Calculated properties

Within MACE-MPA-0+D3(BJ) (machine-learned potential), MoSe₂Te₂W (space group P6̄m2) is found to have a Hill-averaged shear modulus GH of 23.82 GPa, an aggregate Young's modulus Y (VRH) of 60.18 GPa, an elastic constant C11 of 142.2 GPa, an elastic constant C12 of 34.60 GPa, an elastic constant C13 of 11.65 GPa and an elastic constant C33 of 45.58 GPa.
As₂In₃P (space group I4̄m2) was studied in MACE-MPA-0 (machine-learned potential), where its Hill-averaged shear modulus GH equals 23.10 GPa, its aggregate Young's modulus Y (VRH) equals 61.18 GPa, its elastic constant C11 equals 95.31 GPa, its elastic constant C12 equals 29.97 GPa, its elastic constant C13 equals 48.96 GPa and its elastic constant C33 equals 75.76 GPa.
In₄S₂SeTe (space group P3m1) was studied in PBE+D3(BJ), where its Hill-averaged shear modulus GH equals 15.51 GPa, its aggregate Young's modulus Y (VRH) equals 39.56 GPa, its elastic constant C11 equals 64.68 GPa, its elastic constant C12 equals 21.48 GPa and its elastic constant C13 equals 15.12 GPa.
cubic potassium niobium oxide was studied in r2SCAN+rVV10, where its Hill-averaged shear modulus GH equals 127.6 GPa, its aggregate Young's modulus Y (VRH) equals 315.7 GPa, its elastic constant C11 equals 435.8 GPa, its elastic constant C12 equals 82.26 GPa and its elastic constant C44 equals 102.3 GPa. When it is measured, the C11 is 255 GPa (cubic perovskite), the C12 is 80 GPa (cubic, high-temperature cubic phase) and the C44 is 90 GPa (cubic perovskite).
silicon carbide (space group R3̄m) was studied in PBE+D4, where its Hill-averaged shear modulus GH equals 170.8 GPa, its aggregate Young's modulus Y (VRH) equals 398.1 GPa, its elastic constant C11 equals 477.8 GPa, its elastic constant C12 equals 72.43 GPa and its elastic constant C13 equals 42.26 GPa. As measured, SiC (phase not stated) has a shear modulus of 168 GPa (298 K) and a Young's modulus of 420 GPa (ceramic).
SeSn₂Te₂Zn (space group P3̄m1) was studied in PET-OMAD-S (machine-learned potential), where its Hill-averaged shear modulus GH equals 16.44 GPa, its aggregate Young's modulus Y (VRH) equals 44.59 GPa, its elastic constant C11 equals 70.28 GPa, its elastic constant C12 equals 41.67 GPa, its elastic constant C13 equals 42.85 GPa and its elastic constant C33 equals 70.75 GPa.
B₂CLi₂Y (space group I4/mmm) was studied in PET-OMat-S (machine-learned potential), where its Hill-averaged shear modulus GH equals 38.08 GPa, its aggregate Young's modulus Y (VRH) equals 98.65 GPa, its elastic constant C11 equals 138.9 GPa, its elastic constant C12 equals 113.6 GPa, its elastic constant C13 equals 12.05 GPa and its elastic constant C33 equals 177.0 GPa.
Within SevenNet-0+D3(BJ) (machine-learned potential), AsCaIn (space group P3m1) is found to have a Hill-averaged shear modulus GH of 18.19 GPa, an aggregate Young's modulus Y (VRH) of 48.56 GPa, an elastic constant C11 of 74.38 GPa, an elastic constant C12 of 40.04 GPa, an elastic constant C13 of 36.21 GPa and an elastic constant C33 of 68.68 GPa.
Within PET-OMat-S+D3(BJ) (machine-learned potential), As₄Ga₃In (space group P4̄m2) is found to have a Hill-averaged shear modulus GH of 32.79 GPa, an aggregate Young's modulus Y (VRH) of 83.90 GPa, an elastic constant C11 of 112.8 GPa, an elastic constant C12 of 27.35 GPa, an elastic constant C13 of 49.11 GPa and an elastic constant C33 of 93.83 GPa.
Within MACE-MPA-0 (machine-learned potential), Sr2TaSnO6 (space group P4/mmm) is found to have a Hill-averaged shear modulus GH of 69.00 GPa, an aggregate Young's modulus Y (VRH) of 165.9 GPa, an elastic constant C11 of 235.5 GPa, an elastic constant C12 of 40.17 GPa, an elastic constant C13 of 28.55 GPa and an elastic constant C33 of 180.0 GPa.
Within PET-OMAD-S (machine-learned potential), Br₆Rb₂Se (space group Fm3̄m) is found to have a Hill-averaged shear modulus GH of 6.99 GPa, an aggregate Young's modulus Y (VRH) of 17.71 GPa, an elastic constant C11 of 19.28 GPa, an elastic constant C12 of 9.31 GPa, an elastic constant C44 of 8.77 GPa and a Poisson's ratio (Voigt–Reuss–Hill average) of 0.266.
Be12Co (space group I4/mmm) was studied in PET-OMat-S (machine-learned potential), where its Hill-averaged shear modulus GH equals 106.0 GPa, its aggregate Young's modulus Y (VRH) equals 246.7 GPa, its elastic constant C11 equals 306.3 GPa, its elastic constant C12 equals 33.91 GPa, its elastic constant C13 equals 32.00 GPa and its elastic constant C33 equals 292.3 GPa.
hexagonal-diamond Ge (space group P63/mmc) was studied in vdW-DF-cx, where its Hill-averaged shear modulus GH equals 40.07 GPa, its aggregate Young's modulus Y (VRH) equals 98.83 GPa, its elastic constant C11 equals 120.7 GPa, its elastic constant C12 equals 37.23 GPa, its elastic constant C13 equals 22.71 GPa and its elastic constant C33 equals 149.7 GPa. Experimentally, Ge (Fd-3m) has a shear modulus of 56.46 GPa and a Young's modulus of 128 GPa.
Within EAM (force field), Fe2PtPd3Ni6 (space group Pmm2) is found to have a Hill-averaged shear modulus GH of 51.43 GPa, an aggregate Young's modulus Y (VRH) of 139.5 GPa, a Poisson's ratio (Voigt–Reuss–Hill average) of 0.356, a polycrystalline longitudinal elastic wave velocity vl of 4.588 km/s, a shear sound speed (polycrystalline) of 2.168 km/s and a Debye temperature (elastic) of 314.0 K.
Within PBEsol, BiO₄Sb (space group Cmcm) is found to have a Hill-averaged shear modulus GH of 51.43 GPa, an aggregate Young's modulus Y (VRH) of 133.0 GPa, a Poisson's ratio (Voigt–Reuss–Hill average) of 0.293, a polycrystalline longitudinal elastic wave velocity vl of 4.820 km/s and a shear sound speed (polycrystalline) of 2.609 km/s.
Co₂Fe₂Pt (space group R3m) was studied in MACE-MPA-0 (machine-learned potential), where its Hill-averaged shear modulus GH equals 68.25 GPa, its aggregate Young's modulus Y (VRH) equals 182.2 GPa, its elastic constant C11 equals 335.6 GPa, its elastic constant C12 equals 145.5 GPa, its elastic constant C13 equals 104.5 GPa and its elastic constant C33 equals 288.8 GPa.
Within MACE-MPA-0 (machine-learned potential), Ag₇InO₄ (space group P2/m) is found to have a Hill-averaged shear modulus GH of 2.88 GPa and an aggregate Young's modulus Y (VRH) of 8.45 GPa.
Within MACE-MPA-0+D3(BJ) (machine-learned potential), In2Ga2AsBi3 (space group R3m) is found to have a Hill-averaged shear modulus GH of 14.65 GPa, an aggregate Young's modulus Y (VRH) of 39.93 GPa, an elastic constant C11 of 72.08 GPa, an elastic constant C12 of 39.01 GPa, an elastic constant C13 of 34.42 GPa and an elastic constant C33 of 77.22 GPa.
Hf3W3CN5 (space group P3m1) was studied in PET-OMat-S (machine-learned potential), where its Hill-averaged shear modulus GH equals 118.8 GPa, its aggregate Young's modulus Y (VRH) equals 313.9 GPa, its elastic constant C11 equals 423.5 GPa, its elastic constant C12 equals 217.4 GPa, its elastic constant C13 equals 231.2 GPa and its elastic constant C33 equals 430.8 GPa.
Within PBEsol, wurtzite AlSb (space group P63mc) is found to have a Hill-averaged shear modulus GH of 28.36 GPa, an aggregate Young's modulus Y (VRH) of 72.46 GPa, an elastic constant C11 of 96.15 GPa, an elastic constant C12 of 37.51 GPa and an elastic constant C13 of 27.42 GPa. When AlSb (F-43m) is measured, the shear modulus is 31.9 GPa and the Young's modulus is 83 GPa (polycrystal, 298 K).
Within SevenNet-l3i5 (machine-learned potential), C₂SiW (space group P3m1) is found to have a Hill-averaged shear modulus GH of 44.53 GPa, an aggregate Young's modulus Y (VRH) of 125.9 GPa, an elastic constant C11 of 347.1 GPa, an elastic constant C12 of 206.8 GPa, an elastic constant C13 of 158.6 GPa and an elastic constant C33 of 462.8 GPa.
Mn₂Ni (space group I4/mmm) was studied in MEAM (force field) (remark: not the ground state), where its Hill-averaged shear modulus GH equals 51.24 GPa, its aggregate Young's modulus Y (VRH) equals 137.9 GPa, its elastic constant C11 equals 235.7 GPa, its elastic constant C12 equals 82.26 GPa, its elastic constant C13 equals 125.5 GPa and its elastic constant C33 equals 197.3 GPa.
1T-HfSe2 (space group P-3m1) was studied in LDA, where its Hill-averaged shear modulus GH equals 29.43 GPa, its aggregate Young's modulus Y (VRH) equals 71.17 GPa, its elastic constant C11 equals 129.3 GPa, its elastic constant C12 equals 26.20 GPa, its elastic constant C13 equals 10.89 GPa and its elastic constant C33 equals 51.94 GPa.
Within PET-OMat-S (machine-learned potential), palladium metaarsenate (space group P3̄1m) is found to have a Hill-averaged shear modulus GH of 62.01 GPa, an aggregate Young's modulus Y (VRH) of 161.1 GPa, an elastic constant C11 of 299.8 GPa, an elastic constant C12 of 131.2 GPa, an elastic constant C13 of 66.57 GPa and an elastic constant C33 of 160.8 GPa.
Co₂MnPt (space group P4mm) was studied in PET-OMat-S (machine-learned potential), where its Hill-averaged shear modulus GH equals 77.43 GPa and its aggregate Young's modulus Y (VRH) equals 203.5 GPa.
Within PBE, tungsten(VI) oxide (space group Pm3̄m) is found to have a Hill-averaged shear modulus GH of 125.9 GPa, an aggregate Young's modulus Y (VRH) of 319.8 GPa, an elastic constant C11 of 608.9 GPa, an elastic constant C12 of 43.80 GPa and an elastic constant C44 of 68.12 GPa.
Within rigid-ion Morse (force field), CaO₆SrZr₂ (space group P4/mmm) is found to have a Hill-averaged shear modulus GH of 98.64 GPa, an aggregate Young's modulus Y (VRH) of 251.0 GPa, an elastic constant C11 of 414.9 GPa, an elastic constant C12 of 68.58 GPa, an elastic constant C13 of 67.53 GPa and an elastic constant C33 of 415.4 GPa.
PdSiTi (space group F4̄3m) was studied in PET-OMat-S (machine-learned potential), where its Hill-averaged shear modulus GH equals 60.93 GPa, its aggregate Young's modulus Y (VRH) equals 161.3 GPa, its elastic constant C11 equals 208.7 GPa, its elastic constant C12 equals 124.3 GPa, its elastic constant C44 equals 77.94 GPa and its Poisson's ratio (Voigt–Reuss–Hill average) equals 0.324.
Within MACE-MPA-0 (machine-learned potential), CrPbSTe (space group R3m) (remark: not the ground state; doubtful: it relaxed to a cell whose proportions differ from the given one's by over 8%) is found to have a Hill-averaged shear modulus GH of 8.80 GPa, an aggregate Young's modulus Y (VRH) of 24.69 GPa, an elastic constant C11 of 67.44 GPa, an elastic constant C12 of 25.81 GPa, an elastic constant C13 of 35.56 GPa and an elastic constant C33 of 51.74 GPa.
Within PBE, N₃Sc₂Y (space group P3̄m1) is found to have a Hill-averaged shear modulus GH of 136.7 GPa, an aggregate Young's modulus Y (VRH) of 327.9 GPa, an elastic constant C11 of 363.2 GPa, an elastic constant C12 of 93.26 GPa, an elastic constant C13 of 84.73 GPa and an elastic constant C33 of 382.0 GPa.
Ag₃CuNi₂Sn₂ (space group Amm2) was studied in PET-OMat-S (machine-learned potential), where its Hill-averaged shear modulus GH equals 26.79 GPa, its aggregate Young's modulus Y (VRH) equals 73.80 GPa, its Poisson's ratio (Voigt–Reuss–Hill average) equals 0.378, its polycrystalline longitudinal elastic wave velocity vl equals 3.805 km/s, its shear sound speed (polycrystalline) equals 1.687 km/s and its Debye temperature (elastic) equals 223.2 K.
Ba2Ag2PSb (space group P-6m2) was studied in PBEsol, where its Hill-averaged shear modulus GH equals 29.19 GPa, its aggregate Young's modulus Y (VRH) equals 73.43 GPa, its elastic constant C11 equals 108.1 GPa, its elastic constant C12 equals 42.99 GPa, its elastic constant C13 equals 28.74 GPa and its elastic constant C33 equals 61.26 GPa.